formula & space group & experiment & method & V/N [Å3/atom] \\
\hline
Co3RhSi2 & #164 & - & r²SCAN & 11.4 \\
YAl(BO3)2 & #148 & - & r²SCAN & 9.7 \\
Ru2OBr2Cl4 & #8 & - & r2SCAN+rVV10 & 22.1 \\
TiMnRuGa & F-43m & - & r2SCAN+rVV10 & 13.8 \\
B14Se5 & #63 & - & r2SCAN+rVV10 & 12.9 \\
Zn2Sc2S5 & #139 & - & r2SCAN+rVV10 & 18.9 \\
LaRhO3 & Pnma & volume 12.43 Å³/atom (294 K, diffraction) & r²SCAN & 12.5 \\
Cd2VO3(PO4) & P21 & - & r²SCAN & 13.1 \\
Ta3W & P4/mmm & - & r²SCAN & 17.4 \\
PaPt3B2 & Cmmm & - & r²SCAN & 14.3 \\
CaZnHf2N4 & #186 & - & r²SCAN & 12.6 \\
RbBaNiIrO6 & R-3m & - & HSE06 & 13.8 \\
SrMo2SnAs6 & #2 & - & r²SCAN & 23.2 \\
NiHfSe4 & #194 & - & r2SCAN+rVV10 & 22.1 \\
Ca2WAl & #129 & - & r²SCAN & 25.3 \\
KTlBr4 & Pnna & - & r2SCAN+rVV10 & 35.0 \\